Ca2Hf3O8 (C2/m), +2.25% shear strain between [100] and [010] | TPSSh | calculated band gap 5.24 eV
Ca5O6V (C2/m), +2% uniaxial strain along [010] | HSE06 hybrid DFT (remark: not the ground state) | volume 13.2 Å³/atom
Al2Ga3N4P (Cm), +2% biaxial strain in the (010) plane | HISS | calculated smallest direct gap 1.635 eV | energy relative to the unstrained cell 11.90 meV/atom | mean in-plane stress, positive in tension 7.653 GPa
Li8PoTe3 (Pm-3m) | DFT (PBEsol) | longitudinal speed of sound in a polycrystal 3.580 km/s | transverse speed of sound in a polycrystal 2.140 km/s | elastic Debye temperature 248.6 K
quaternary Heusler CoMnNiSn, -0.5% biaxial strain in the (001) plane | HISS | net moment 1.53 μB/atom; vs lab value: unstrained CoMnNiSn (F-43m): saturation moment per atom 1.2 μB (5 K, magnetisation isotherm to 50 kOe)
LuO6PSr2 (Fm-3m) | r2SCAN meta-GGA (remark: without LO-TO splitting) | top optical phonon 845 cm-1
CrRh4 (I4/m), -0.5% uniaxial strain along [100] | rev-vdW-DF2 | density of states within about 0.2 eV of the Fermi level 1.131 states/eV per atom | spin polarisation near the Fermi level 17.31 % | largest spin moment on one atom 1.890 μB
TiPt3S3Se5 (Pm), on the lattice of ZrPt3S3Se5 | rev-vdW-DF2 (remark: doubtful: the gap is so narrow that the bands may be crossed or inverted) | calculated band gap 0.04 eV
AgCu2Zn (Pm) | PET-OMAD-S (machine-learned potential) | bulk modulus 127 GPa
AuPd3Pt8 (C2/m) | optB88-vdW (remark: doubtful: it includes the strain energy of another functional's geometry) | energy of formation 0.02 eV/atom
Sr4SnTe5 (I4/mmm), -1.5% uniaxial strain along [001] | DD-RSH-CAM | calculated band gap 1.23 eV
Ge2Ta (Fddd) | DFT (PBEsol) | density of states within about 0.2 eV of the Fermi level 0.381 states/eV per atom
AsAuC2Hf4 (P-6m2) | DFT (PBEsol) | bulk modulus 177 GPa
MoNi2 (Fd-3m), on the lattice of NbNi2 | r2SCAN meta-GGA (remark: without LO-TO splitting) | top optical phonon 382 cm-1
CdF6Hf (Fm-3m) | r²SCAN+D3(BJ) | lowest optical phonon at the zone centre (negative if imaginary) -32.64 cm⁻¹ | mean electronic relative permittivity 2.009 | long-wavelength refractive index (mean over directions) 1.417 | birefringence (extraordinary less ordinary index) 0.000
Cl2F2Sn (P2/c), at 4.5 GPa | rVV10 | lowest optical phonon at the zone centre (negative if imaginary) 72.68 cm⁻¹